First-principles data

According to GGA-PBEsol, HfNaTeSe (R3m, no. 160) (pressurized to 8 GPa) has a unit-cell parameter a of 3.714 angstrom, a lattice parameter c of 21.38 angstrom, a volumetric mass density of 7.958 g/cc, a ⟨d_NN⟩ of 2.712 angstrom and an average nearest-neighbor distance at the 6-coordinate Na site of 2.855 angstrom. According to GFN1-xTB (tight binding), WSSe (R3m, no. 160) (remark: doubtful: it relaxed to a cell whose proportions differ from the given one's by over 8%) has a volume of 18 Å^3/atom. According to r²SCAN, ZrMo3N4 (C2/m, no. 12) (remark: doubtful: it includes the strain energy of another functional's geometry) has a formation energy per atom of -0.7 eV/atom. At the MACE-MPA-0 (machine-learned potential) level, LiMn2O3 (C2/c, no. 15) ((100) biaxial strain, ε = +2%) (remark: not the ground state) shows an E_strained − E_unstrained of 4.809 meV per atom and a mean in-plane stress (negative in compression) of 3.577 GPa. At the PET-MAD-S 1.6 (machine-learned potential) level, Sc2CS (R3m, no. 160) shows a minimum optical phonon frequency ω_min at the Γ point (imaginary modes negative) of 63.78 1/cm. According to GGA-PBEsol, Na3Ag3P2 (Pmmm, no. 47) has a volume of 25 Å^3/atom. According to GGA-PBEsol, Sn3GeO8 (P2) (+1% uniaxial strain along [010]) has an E_strained − E_unstrained of 0.593 meV per atom and a tension-positive uniaxial stress of 1.896 GPa. At the GGA-PBEsol level, YScInN3 (Imm2) (+1.8% shear strain between [001] and [100]) shows an E_strained − E_unstrained of 0.930 meV per atom and a shear stress of 1.287 GPa. At the GGA-PBE level, Na2TaNbO6 (R3) (+1% uniaxial strain along [0001]) shows a conduction-band effective mass of 0.77 m_0. According to HSE06+D3(BJ)-ATM, W3MoS2Se6 (P3m1, no. 156) has a theoretical band gap of 1.3 eV. In the lab, ZnGeAs2 (I-42d) shows a volume of 22.40 Å³/atom (diffraction). According to SevenNet-0 (machine-learned potential), chalcopyrite ZnGeAs2 (I-42d) has a volume of 24 Å^3/atom. At the DFT-LDA level, CdZnSeTe (R3m, no. 160) ((10-10) biaxial strain, ε = +1.2%) shows a volume of 27 Å^3/atom.